With DFT-PBEsol, we obtain for ordered Hf0.5Ti1.5P (I4mm) a resistivity times mean free path, ρλ (in the basal plane) of 11.02 10⁻¹⁶ Ω m², a resistivity times mean free path, ρλ (along c) of 36.95 10⁻¹⁶ Ω m², a Poisson's ratio (Hill average) of 0.270, a longitudinal speed of sound in a polycrystal of 6.366 km/s, a transverse speed of sound in a polycrystal of 3.573 km/s and an elastic Debye temperature of 479.9 K. With optB88-vdW, we obtain for YRh3Al2 (P6/mmm) an energy of formation of -0.91 eV per atom. With DFT-PBEsol, we obtain for Sn4Ge3PbSi2 (R3m) a density of states within about 0.4 eV of the Fermi level of 0.148 states/eV per atom, a highest zone-centre vibration of the computed cell of 329.7 cm⁻¹ and an energy of mixing from Sn4Ge3Si3 and Sn4Ge3Pb3 in the R3m structure of 34.76 meV/atom. Calculations on CaBiS3 (C2/m) with DFT (r2SCAN) yield a lowest optical phonon at the zone centre (negative if imaginary) of -44.01 cm⁻¹. Calculations on NbTa2Mo3 (Cmm2) with SevenNet-l3i5 (machine-learned potential) yield a lowest optical phonon at the zone centre (negative if imaginary) of 38.81 cm⁻¹. With DFT (LDA), we obtain for AcAgOSe (P4/nmm) (remark: without LO-TO splitting) a top optical phonon of 426 cm⁻¹. With r2SCAN+D3(BJ), we obtain for Sn3S2Se4 (Cm) (+1.5% biaxial strain in the (001) plane, other dimensions held) (remark: without LO-TO splitting) a top optical phonon of 302 cm⁻¹. With SevenNet-l3i5+D3(BJ) (machine-learned potential), we obtain for As2Se3 (arsenic selenide) (P-3m1) (+0.8% biaxial strain in the (0001) plane) a lowest optical phonon at the zone centre (negative if imaginary) of 36.76 cm⁻¹. With HSE06+BSE, we obtain for 3R-cuprous aluminate a binding energy of the lowest direct exciton of 0.650 eV, an energy of the lowest bright exciton of 3.607 eV and a refractive index at 589 nm with excitons of 2.458. With DFT-PBEsol, we obtain for Sr4PbTe5 (I4/m) a hole mass (harmonic mean over directions) of 0.884 m_e, a shear modulus (Hill average) of 21.44 GPa, a Young's modulus (Hill average) of 53.98 GPa, an elastic constant C11 of 81.71 GPa and an elastic constant C12 of 19.65 GPa. With r2SCAN+rVV10, we obtain for SnPtS2Se2 (P3m1) a lattice constant a of 3.680 Å, a lattice constant c of 23.05 Å, a density of 6.584 g/cm³ and a mean distance to the nearest neighbour of 2.532 Å. Calculations on SbAuNiSn (P3m1) with MACE-MPA-0 (machine-learned potential) yield a shear modulus (Hill average) of 31.25 GPa, a Young's modulus (Hill average) of 83.82 GPa, an elastic constant C11 of 127.2 GPa, an elastic constant C12 of 75.25 GPa, an elastic constant C13 of 58.06 GPa and an elastic constant C33 of 153.8 GPa. With DFT-PBEsol, we obtain for La2AlSi2 (Immm) a lowest optical phonon at the zone centre (negative if imaginary) of 92.50 cm⁻¹, an electron-phonon coupling constant λ of 0.772 and an electrons' mean free path at 300 K of 3.471 nm. With r2SCAN-L, we obtain for TiAg3 (P63/mmc) (+1% biaxial strain in the (0001) plane) (remark: doubtful) a volume of 17.9 Å³ per atom. Calculations on Cs2PuCl6 (dicesium hexachloroplutonate) (P-3m1) (+1.6% biaxial strain in the (11-20) plane) with DFT-PBEsol (remark: without LO-TO splitting) yield a top optical phonon of 288 cm⁻¹. Calculations on Mg3AuAl3Si2 (P-62m) with TM yield a theoretical band gap of 0.00 eV. With WC+SOC, we obtain for YZrAs (P4/nmm) a theoretical band gap of 0.00 eV. Calculations on NiAu2Zn (I-4m2) with r2SCAN+rVV10 yield a volume of 14.6 Å³ per atom. With DFT (r2SCAN), we obtain for Nb5In (P4/mmm) (+3.6% biaxial strain in the (001) plane) (remark: without LO-TO splitting) a top optical phonon of 223 cm⁻¹. Calculations on TaZrC (P3m1) (on the lattice of HfZrC) with r2SCAN+rVV10 yield a resistivity times mean free path, ρλ (in the basal plane) of 10.20 10⁻¹⁶ Ω m² and a resistivity times mean free path, ρλ (along c) of 8.238 10⁻¹⁶ Ω m². Experimentally, Mg2GeO4 (spinel, Fd-3m) has an optical gap of 5.1 eV (film, spectroscopic ellipsometry). Calculations on Mg2GeO4 (magnesium orthogermanate) (P-3m1) with DD-RSH-CAM yield a theoretical band gap of 7.52 eV. Calculations on KHIBr (P63mc) with DFT (r2SCAN) yield a static permittivity of 7.4. With PET-OMat-S (machine-learned potential), we obtain for Ti4InSiC2 (P-6m2) an energy of formation of -0.76 eV per atom. Experimentally, ZrSi (FeB type, Pnma) has a formation enthalpy of -37 kcal/mol, or -0.802 eV/atom (298 K). Calculations on ZrSi (zirconium monosilicide) (Cmcm) with hybrid DFT (HSE06) (remark: doubtful: it includes the strain energy of another functional's geometry) yield an energy of formation of -0.57 eV per atom. Calculations on LaGaSi2 (P-3m1) with hybrid DFT (HSE06) (remark: without LO-TO splitting) yield a top optical phonon of 331 cm⁻¹. Calculations on Ta2MoSe4Te2 (P3m1) (-1.2% uniaxial strain along [11-20]) with DFT (LDA) yield a theoretical band gap of 0.00 eV. With PET-OMAD-S (machine-learned potential), we obtain for Ta3AlC2 (P63/mmc) (+1.5% uniaxial strain along [0001]) a lowest optical phonon at the zone centre (negative if imaginary) of 45.67 cm⁻¹. With DFT-PBEsol, we obtain for ordered Ge0.5Sn2.5C (P3m1) a density of 6.480 g/cm³, a mean distance to the nearest neighbour of 2.311 Å, a lattice constant a of 3.442 Å, a lattice constant c of 17.24 Å and a mean distance from the Sn site to its first shell of neighbours of 2.713 Å. Calculations on CdSn3TeSSe2 (Amm2) with DFT-PBEsol yield a density of states within about 0.2 eV of the Fermi level of 0.118 states/eV per atom. Calculations on HgBr3 (C2) with DFT (r2SCAN) (remark: doubtful: it relaxed to a cell whose proportions differ from the given one's by over 8%) yield a volume of 35.1 Å³ per atom. With PET-OMat-S (machine-learned potential), we obtain for VFe4 (I4/mmm) a bulk modulus of 159 GPa. In the lab, Na2S2O5 (P21/c) shows a volume of 14.71 Å³/atom (153 K, diffraction). Calculations on Na2S2O5 (P21/m) with DFT (r2SCAN) yield a volume of 13.8 Å³ per atom.